formula & symmetry & theory & volume per atom [Å^3/atom] & measured \\
\hline
NiBe3 & P3m1 & r2SCAN meta-GGA & 8.2 & - \\
FeSbO$_{3}$ & Pnma & r²SCAN+U & 11.8 & - \\
MoF$_{3}$ (molybdenum trifluoride) & R$\bar{3}$c & r²SCAN+U & 14.2 & volume = 14.10 Å³/atom (diffraction) \\
CdZnInOF5 & Pca2_1 & r²SCAN+rVV10 & 12.1 & - \\
CsFeF6 & Cmmm & r²SCAN+U & 16.9 & - \\
Na2AgAuSe2 & C2/m & r2SCAN meta-GGA & 26.6 & - \\
CoMn3N4 & Cmmm & r2SCAN meta-GGA & 8.8 & - \\
In$_{3}$ScCu$_{6}$Lu$_{2}$O$_{12}$ & R$\bar{3}$ & r²SCAN+U & 13.8 & - \\